Simulation summary

Compound; Symmetry; System; Method; Remark; Result; expt.
T2-phase sodium metaniobate; -; -; LAK; doubtful: it includes the strain energy of another functional's geometry; ΔHf -2.7 eV per atom; NaNbO3 (Pbcm): formation enthalpy = -1315.9 kJ/mol (298 K)
rubidium lead oxide Rb2PbO3; Cmcm, No. 63; -; DFT-PBEsol; -; average volume per atom 20 Å³/atom; Rb2PbO3 (Cmc21): volume = 20.34 Å³/atom (diffraction)
ilmenite magnesium titanium trioxide; -; -; MACE-MPA-0 (machine-learned potential); -; average volume per atom 11 Å³/atom; volume = 10.25 Å³/atom (diffraction)
intermetallic IrBi2; P21/c, No. 14; -; DFT (LDA); -; average volume per atom 24 Å³/atom; -
TlBi; Pm-3m; -; revTPSS; -; density of states within about 0.2 eV of the Fermi energy 0.596 states/eV per atom; -
intermetallic Ni3AuSn2; P-3m1, No. 164; -; MACE-MPA-0 (machine-learned potential); -; bulk modulus B 137 GPa; -
NiIn2; I4/mmm; -; DFT-PBE; -; ΔHf 0.0 eV per atom; -
intermetallic CuIn2Sn2; C2/c, No. 15; -0.5% biaxial strain in the (100) plane; DFT-PBEsol; -; calculated energy band gap 0.0 eV; -
ordered BaZr0.5Ti0.5O3; Fm-3m, No. 225; -; DFT-PBE; -; ΔHf -3.2 eV per atom; -
3R-MoS2; R3m; +1.5% shear strain between [0001] and [11-20]; GLLB-SC; doubtful: the result may have an error that comes from the set-up or the analysis; conduction-band effective mass 0.63 mₑ; MoS2 (P63/mmc): electron mass = 0.85 m_e (approximate, electron-doped surface layer, density of order 1e13 cm-2, ARPES)
molybdenum nickel selenide Mo6NiSe8; R-3, No. 148; -; DFT-PBEsol; -; net spin moment 0.0 Bohr magnetons per atom; -
magnesium cadmium zinc oxide MgCdZnO3; Imm2, No. 44; -1.5% uniaxial strain along [100]; DFT-PBE; -; lowest zone-center optical phonon frequency (negative if imaginary) 80.90 cm^-1; -
rutile SnO2; P42/mnm; +1.2% biaxial strain in the (110) plane; HSE06@PBE; -; calculated energy band gap 2.1 eV; SnO2 (P42/mnm): band gap = 3.6 eV (n-type)
CrMnO4; Cmmm; -; DFT-PBEsol; -; average volume per atom 9 Å³/atom; CrMnO4 (Cmcm): volume = 12.84 Å³/atom (298 K, diffraction)
CrTaS4; Cmmm; +0.75% uniaxial strain along [010]; DFT-PBEsol; -; net spin moment 0.4 Bohr magnetons per atom; -
Al3As2Sb; Imm2, No. 44; +1.6% uniaxial strain along [100]; DFT-PBEsol; -; lowest zone-center optical phonon frequency (negative if imaginary) 72.43 cm^-1; -
bromellite (beryllium monoxide); -; -1.6% uniaxial strain along [0001]; PBEsol+D3(BJ); -; calculated Eg^dir 7.619 eV; unstrained BeO (bromellite, P63mc): band gap = 10.2 eV
CuSbSe2 (copper antimony diselenide); R3m, No. 160; -; DFT-r2SCAN; -; "crystal density 5.527 g/cc; mean nearest-neighbour distance 2.494 angstrom; lattice constant a 4.038 angstrom; c-axis length 21.90 angstrom; mean first-shell distance ⟨R⟩ for the Se site 2.387 angstrom"; -
ordered MoS1.5Se0.25Te0.25; Pm, No. 6; at 8 GPa; GW (G0W0 from PBE); -; calculated Eg^dir 1.341 eV; -
niobium zirconium oxide NbZrO4; P-4m2, No. 115; -; BLYP; -; average volume per atom 12 Å³/atom; -
C15 LaNi2; -; -4.5% biaxial strain in the (001) plane, other dimensions held; WC; -; density of states within about 0.2 eV of the Fermi energy 0.589 states/eV per atom; -
CSi3; R-3m, No. 166; -; PET-OMAD-S (machine-learned potential); -; lowest zone-center optical phonon frequency (negative if imaginary) -84.31 cm^-1; -
MnVSb2; P-3m1; -; DFT-r2SCAN; -; "density of states within about 0.2 eV of the Fermi energy 0.636 states/eV per atom; Fermi velocity averaged over the Fermi surface 3.597 10⁵ m/s; spin polarization near EF 39.22 %; largest local spin magnetic moment μ_spin 3.594 Bohr magnetons"; -
löllingite-type ruthenium diarsenide; -; -; RPBE; -; "VRH shear modulus G 97.79 GPa; Hill Young's modulus EH 235.3 GPa; Poisson's ratio (Voigt–Reuss–Hill average) 0.203; polycrystalline longitudinal sound velocity 5.826 km/s; polycrystalline transverse sound velocity 3.556 km/s"; -